Simulation summary

According to AM05, AgCuAl2Te4 [I-4, No. 82] has a calculated smallest direct gap of 1.199 eV.
At the r2SCAN meta-GGA level, Na4Cu2PSb [Amm2, No. 38] shows a calculated smallest direct gap of 0.958 eV.
At the HSE06 hybrid DFT level, 2H delafossite CuAlO2 (strained +2.25% in shear between [1-100] and [0001]) shows a calculated smallest direct gap of 3.983 eV, an energy relative to the unstrained cell of 0.558 meV/atom and a shear stress of 0.781 GPa.
At the HSE06 hybrid DFT level, BaCaAsBr [R-3m, No. 166] shows a calculated smallest direct gap of 2.835 eV.
According to DD-r2SCANH, Al2Te3 [I4_1md, No. 109] has a calculated smallest direct gap of 3.067 eV. In experiments on Al2Te3 (hexagonal, P63mc), the band gap is 2.2 eV.
At the HSE06 hybrid DFT level, Cd2Hg3ZnS6 [Cm] (at 4 GPa) shows a calculated smallest direct gap of 1.380 eV.
At the B3LYP level, La4SnPbO10 [P2/m, No. 10] (uniaxial strain ε = +4.5% along [010]) shows a calculated smallest direct gap of 2.875 eV.
According to HSE06+D3(BJ), C9H8INO2S [P-1, No. 2] (6 GPa) (remark: doubtful: the cell isn't fully relaxed) has a calculated smallest direct gap of 3.625 eV.
According to HSE06 hybrid DFT, In3Ga3NP4As [P1, No. 1] (biaxially strained by +1.5% in the (010) plane) has a calculated smallest direct gap of 0.862 eV, an energy relative to the unstrained cell of 4.730 meV/atom and a mean in-plane stress, positive in tension of 2.330 GPa.
At the OFR2 level, SrLa2Te2F4 [I4/mmm] shows a calculated smallest direct gap of 0.924 eV.
According to mBJ, hexagonal WSi2 [P6_222, No. 180] (uniaxial strain ε = -1.6% along [1-100]) (remark: doubtful: the gap is so narrow that the bands may be crossed or inverted) has a calculated smallest direct gap of 0.712 eV.
At the HSE06 hybrid DFT level, LuAgO2 [P6_3/mmc, No. 194] shows a calculated smallest direct gap of 4.158 eV.
At the GW (G0W0 from r2SCAN) level, SrLaGaO4 [I4mm, No. 107] shows a calculated smallest direct gap of 5.337 eV.
According to r2SCAN0, C18H12P4 [P-1, No. 2] has a calculated smallest direct gap of 2.175 eV.
At the sX-LDA level, SrCaAl2O5 [Cm, No. 8] shows a calculated smallest direct gap of 4.611 eV and a median energy of the optical transitions of 11.56 eV.
According to r2SCAN0, In4GeO4 [Cmc2_1, No. 36] has a calculated smallest direct gap of 2.570 eV.
According to evGW0@r2SCAN, C20H20S2 [P-1, No. 2] (2 GPa) has a calculated smallest direct gap of 4.422 eV.
At the HSE06 hybrid DFT level, Sr2PbO4 [I4/mmm] (on the lattice of Sr2SnO4) shows a calculated smallest direct gap of 3.758 eV. When unstrained Sr2PbO4 (orthorhombic Pbam) is measured, the band gap is 1.75 eV (powder, 300 K, UV-Vis diffuse reflectance).
According to HSE06 hybrid DFT, MgSc2GeN4 [I-42m, No. 121] (uniaxial strain ε = -0.5% along [100]) has a calculated smallest direct gap of 4.372 eV, an energy relative to the unstrained cell of 0.102 meV/atom and a uniaxial stress, positive in tension of -0.459 GPa.
At the HSE06 hybrid DFT level, NaSrTiBiO6 [F-43m, No. 216] (at the lattice parameters of NaSrZrBiO6) shows a calculated smallest direct gap of 1.673 eV.
According to HSE06 hybrid DFT, orthorhombic tridymite (SiO2) [C222_1, No. 20] has a calculated smallest direct gap of 7.421 eV. In experiments on SiO2 (P42/mnm), the optical gap is 8.75 eV (single crystal, 290 K, optical absorption threshold).
According to HSE06+D3, tetradymite-type Bi2Te2Se (under uniaxial strain of +4.5% in the [11-20] direction, other dimensions fixed) has a calculated smallest direct gap of 0.546 eV, an energy relative to the unstrained cell of 14.94 meV/atom and a uniaxial stress, positive in tension of 2.977 GPa. Experiment gives Bi2Te2Se (R-3m) a band gap of 0.3 eV (n-type).
According to QSGW, Al2PbZrO6 [R3, No. 146] has a calculated smallest direct gap of 5.896 eV and a median energy of the optical transitions of 10.51 eV.
According to rVV10, C8H7BrSe2 [P-1, No. 2] has a calculated smallest direct gap of 0.687 eV.